Mg3ZnO8 in #148 (temperature: 300) was studied in Boltzmann equation in r²SCAN, where its r2SCAN direction-averaged lattice thermal conductivity κ_L at room temperature equals 15.0 W/mK, its r2SCAN BTE phonon thermal conductivity κ_ph in the direction of poorest heat conduction at room temperature equals 14.84 W/mK, its κ_L anisotropy (max/min) at room temperature from the r²SCAN phonon BTE equals 1.03, its average relative linewidth ⟨Γ/ω⟩ at room temperature from the r2SCAN phonon Boltzmann equation equals 1.10 % and its relative coherence contribution to the lattice thermal conductivity at room temperature (BTE, r2SCAN) equals 3.00 %.
LaTaO4 in P2/c (temperature: 300) was studied in Boltzmann equation in r²SCAN, where its r2SCAN direction-averaged lattice thermal conductivity κ_L at room temperature equals 2.5 W/mK, its r2SCAN average phonon linewidth-to-frequency ratio at room temperature equals 3.1 % and its relative coherence contribution to the lattice thermal conductivity at room temperature (BTE, r2SCAN) equals 30.75 %.
AlBO3 in #12 (temperature: 300) was studied in Boltzmann equation in r²SCAN, where its r2SCAN direction-averaged lattice thermal conductivity κ_L at room temperature equals 45.0 W/mK, its r2SCAN BTE phonon thermal conductivity κ_ph in the direction of poorest heat conduction at room temperature equals 23.71 W/mK, its κ_L anisotropy (max/min) at room temperature from the r²SCAN phonon BTE equals 2.37, its average relative linewidth ⟨Γ/ω⟩ at room temperature from the r2SCAN phonon Boltzmann equation equals 0.70 % and its relative coherence contribution to the lattice thermal conductivity at room temperature (BTE, r2SCAN) equals 1.00 %.
AlSi3C3N in #156 (temperature: 300) was studied in Boltzmann equation in r²SCAN, where its r2SCAN direction-averaged lattice thermal conductivity κ_L at room temperature equals 306.7 W/mK, its r2SCAN BTE phonon thermal conductivity κ_ph in the direction of poorest heat conduction at room temperature equals 225.91 W/mK, its κ_L anisotropy (max/min) at room temperature from the r²SCAN phonon BTE equals 1.54, its average relative linewidth ⟨Γ/ω⟩ at room temperature from the r2SCAN phonon Boltzmann equation equals 0.15 % and its relative coherence contribution to the lattice thermal conductivity at room temperature (BTE, r2SCAN) equals 0.04 %.
Be2GeSiN4 in #82 (temperature: 300) was studied in Boltzmann equation in r²SCAN, where its r2SCAN direction-averaged lattice thermal conductivity κ_L at room temperature equals 96.5 W/mK, its r2SCAN BTE phonon thermal conductivity κ_ph in the direction of poorest heat conduction at room temperature equals 89.50 W/mK, its κ_L anisotropy (max/min) at room temperature from the r²SCAN phonon BTE equals 1.23, its average relative linewidth ⟨Γ/ω⟩ at room temperature from the r2SCAN phonon Boltzmann equation equals 0.19 % and its relative coherence contribution to the lattice thermal conductivity at room temperature (BTE, r2SCAN) equals 0.09 %.
Be2GeO4 in #121 (temperature: 300) was studied in Boltzmann equation in r²SCAN, where its r2SCAN direction-averaged lattice thermal conductivity κ_L at room temperature equals 62.1 W/mK, its r2SCAN BTE phonon thermal conductivity κ_ph in the direction of poorest heat conduction at room temperature equals 53.99 W/mK, its κ_L anisotropy (max/min) at room temperature from the r²SCAN phonon BTE equals 1.45, its average relative linewidth ⟨Γ/ω⟩ at room temperature from the r2SCAN phonon Boltzmann equation equals 0.40 % and its relative coherence contribution to the lattice thermal conductivity at room temperature (BTE, r2SCAN) equals 0.00 %.
Pd3Cs2Te4 in #69 (temperature: 300) was studied in Boltzmann equation in r²SCAN, where its r2SCAN direction-averaged lattice thermal conductivity κ_L at room temperature equals 0.73 W/mK, its r2SCAN BTE phonon thermal conductivity κ_ph in the direction of poorest heat conduction at room temperature equals 0.23 W/mK, its κ_L anisotropy (max/min) at room temperature from the r²SCAN phonon BTE equals 4.42, its average relative linewidth ⟨Γ/ω⟩ at room temperature from the r2SCAN phonon Boltzmann equation equals 2.40 % and its relative coherence contribution to the lattice thermal conductivity at room temperature (BTE, r2SCAN) equals 7.00 %.
MoNb2Zr2N6 in #63 (temperature: 300) was studied in Boltzmann equation in r²SCAN, where its r2SCAN direction-averaged lattice thermal conductivity κ_L at room temperature equals 26.5 W/mK, its r2SCAN BTE phonon thermal conductivity κ_ph in the direction of poorest heat conduction at room temperature equals 25.15 W/mK, its κ_L anisotropy (max/min) at room temperature from the r²SCAN phonon BTE equals 1.11, its average relative linewidth ⟨Γ/ω⟩ at room temperature from the r2SCAN phonon Boltzmann equation equals 0.39 % and its relative coherence contribution to the lattice thermal conductivity at room temperature (BTE, r2SCAN) equals 0.83 %.
Within Boltzmann equation in r²SCAN, ZnBe7O8 in P3m1 (temperature: 300) is found to have a r2SCAN direction-averaged lattice thermal conductivity κ_L at room temperature of 45.0 W/mK, a r2SCAN BTE phonon thermal conductivity κ_ph in the direction of poorest heat conduction at room temperature of 41.70 W/mK, a κ_L anisotropy (max/min) at room temperature from the r²SCAN phonon BTE of 1.24 and an average relative linewidth ⟨Γ/ω⟩ at room temperature from the r2SCAN phonon Boltzmann equation of 0.41 %.
Within Boltzmann equation in r²SCAN, Tm2O3 in #167 (temperature: 300) is found to have a r2SCAN direction-averaged lattice thermal conductivity κ_L at room temperature of 15.0 W/mK, a r2SCAN BTE phonon thermal conductivity κ_ph in the direction of poorest heat conduction at room temperature of 14.37 W/mK, a κ_L anisotropy (max/min) at room temperature from the r²SCAN phonon BTE of 1.07, an average relative linewidth ⟨Γ/ω⟩ at room temperature from the r2SCAN phonon Boltzmann equation of 1.72 % and a relative coherence contribution to the lattice thermal conductivity at room temperature (BTE, r2SCAN) of 1.85 %. Measurements on Tm2O3 (Ia-3) find a thermal conductivity of 9.64 W/(m K) (300 K).
Within Boltzmann equation in r²SCAN, MnZn2O3 in #36 (temperature: 300) (remark: without scattering by spins) is found to have a r2SCAN direction-averaged lattice thermal conductivity κ_L at room temperature of 18.3 W/mK, a r2SCAN BTE phonon thermal conductivity κ_ph in the direction of poorest heat conduction at room temperature of 16.72 W/mK and a κ_L anisotropy (max/min) at room temperature from the r²SCAN phonon BTE of 1.28.
VF2 in #205 (temperature: 300) was studied in Boltzmann equation in r²SCAN (remark: without scattering by spins), where its r2SCAN direction-averaged lattice thermal conductivity κ_L at room temperature equals 14.91 W/mK, its r2SCAN BTE phonon thermal conductivity κ_ph in the direction of poorest heat conduction at room temperature equals 14.91 W/mK and its κ_L anisotropy (max/min) at room temperature from the r²SCAN phonon BTE equals 1.00.